DFT results

BiMnO₃ (bismuth manganite) (#15) by SCAN -> formation energy -1.60 eV/atom
filled skutterudite CeOs₄P₁₂ by r2SCAN+rVV10 -> spin moment of Ce 0.53 μB
K₂Mn(SO₄)₂·2H₂O (#2) by PBE0 -> spin moment of Mn 4.30 μB
perovskite KCoF3 (Pm-3m) by r2SCAN+U, with HSE06's ε∞ (remark: with the DFT code's ε∞) -> static dielectric constant 7.1 [experiment: static permittivity = 7.04 (capacitance at 100 kHz)]